Compound	Space group	System	observed	Theory	Remark	Result
trigonal SnPt₂Sc₂	P3m1	-	-	r2SCAN	-	volume per atom 20.0 Å^3/atom
monoclinic CoK₂O₃	C2/m	-	-	r2SCAN	-	maximum atomic magnetic moment μ_max 2.75 Bohr magnetons; μ_0M_s 0.00 T; E(lowest non-FM order) − E(FM) -396.1 meV per magnetic atom
V(OH)F	Cc	-	-	r2SCAN	-	maximum altermagnetic spin splitting 0.33 eV; avg. altermagnetic splitting ΔE_avg 0.075 eV; energy by which the lowest altermagnetic ordering is favored over its best non-AM competitor 15.5 meV per magnetic atom
tetragonal CuMgAs	P4/nmm	-	volume = 16.31 Å³/atom (diffraction)	r2SCAN	-	volume per atom 16.4 Å^3/atom
monoclinic LuLaF₆	C2	-	-	r2SCAN	-	ΔEf -4.40 eV atom⁻¹
WCo3B2	R-3m	-	-	r2SCAN	-	volume per atom 9.3 Å^3/atom
orthorhombic Th₂YSiN₅	Pna2₁	-	-	G₀W₀@r2SCAN, before the exciton	-	theoretical G₀W₀ quasiparticle gap (excitonic effects neglected) 2.98 eV
monoclinic CrCoRbF₆	C2/m	-	-	r2SCAN+U	-	ΔEf -2.86 eV atom⁻¹
BiCoF6	P42/mcm	transition: Néel	-	r2SCAN+U fit to orders	-	molecular-field Néel point (fit to ordered spin states) 54 K; Curie-Weiss temperature from energy mapping -72 K; magnon band width W_mag (fit to spin configurations) 8 meV; magnon velocity from energy mapping 6.1 km/s
(HS2O7)(N2S3)	P-1	-	-	r2SCAN+D4	-	volume per atom 14.4 Å^3/atom
trigonal BaRbC₆I	P3m1	-	-	the learned potential PET-MAD, at its own relaxed structure and not DFT's	-	volume V after geometry optimisation with a machine-learned force field 19.17 Å^3/atom; formation energy from a machine learning potential at its own optimized geometries -0.451 eV atom⁻¹; ML-potential decomposition energy (negative if stable, all structures relaxed with the same potential) 59 meV atom⁻¹
triclinic Al₂MgH₈	P1	-	Al2MgH8 (P-3m1): formation enthalpy = -0.06652 eV/atom (powder, 298.15 K, calorimetry)	vdW-DF-cx	-	ΔEf -0.02 eV atom⁻¹
tetragonal AlTi₂Hf	P4/mmm	-	-	r2SCAN	-	volume per atom 17.8 Å^3/atom
trigonal EuB₂O₃F₂	P321	-	-	r2SCAN+U, with Eu²⁺ and U = 5 eV	-	position of the lowest unoccupied 4f level (r2SCAN+U) 13.3 eV; position of the highest occupied 4f level (r2SCAN+U) 2.6 eV
HfCrGe	P-62m	-	-	PBE	-	volume per atom 16.3 Å^3/atom
Cs2PoF6	Fm-3m	-	-	r2SCAN+rVV10	-	net magnetization 0.00 μB/atom
K2CrCl4	Pbam	-	-	PBE	-	volume per atom 27.9 Å^3/atom
Na3ScO3	C2/m	-	-	r2SCAN	-	net magnetization 0.00 μB/atom
tetragonal CuCs₂F₆	I4/mmm	-	-	HSE06	-	net magnetization 0.11 μB/atom
ilmenite-type NbNaO₃	-	-	-	r2SCAN	-	optical dielectric constant calculated with r2SCAN 3.69
α-LaB₃O₆	-	-	density = 4.18 g/cm³ (monoclinic, single crystal)	PBE	-	crystallographic density Dx 4.10 g/cm³; ΔE vs. competing phases 3 meV atom⁻¹; E_coh 6.93 eV atom⁻¹
chalcopyrite CdSiAs₂	-	-	band gap = 1.55 eV (chalcopyrite, 298 K, direct)	HSE06	-	theoretical band gap 1.44 eV
tetragonal RaNa₂Sb₂	I4/mmm	-	-	r2SCAN+rVV10	-	volume per atom 33.4 Å^3/atom
Gd4PdSb4	R3m	-	-	r2SCAN	the magnetic order is undecided	maximum atomic magnetic moment μ_max 7.08 Bohr magnetons; μ_0M_s 0.00 T; absolute value of the spin polarization at EF 0.0 %; E(lowest non-FM order) − E(FM) -7 meV per magnetic atom
rhombohedral Ir₉Ni₆Nb₃Hf₂	R3̄m	-	-	r2SCAN	-	net magnetization 0.00 μB/atom
orthorhombic HgBa₂O	Cmme	-	-	PBE	-	net magnetization 0.00 μB/atom
Zn3MoN4	Pmn21	-	volume = 12.33 Å³/atom (295 K, diffraction)	r2SCAN	-	volume per atom 12.1 Å^3/atom
hexagonal Ir₂TcLi	P6̄m2	-	-	r2SCAN	-	net magnetization 0.00 μB/atom
CaCuSn	Pnma	no spin	-	PBE	-	crystallographic density Dx 5.47 g/cm³; E_coh 3.33 eV atom⁻¹; density of states at the Fermi energy 0.47 per eV per atom
trigonal YKP₂O₆	P3̄1c	-	-	HSE06	-	theoretical band gap 6.51 eV
WOCl3	P-421m	-	-	r2SCAN+U+rVV10	-	crystallographic density Dx 4.58 g/cm³; ΔE vs. competing phases -25 meV atom⁻¹
Ba2LaTaO6	I4/m	-	-	r2SCAN	-	net magnetization 0.00 μB/atom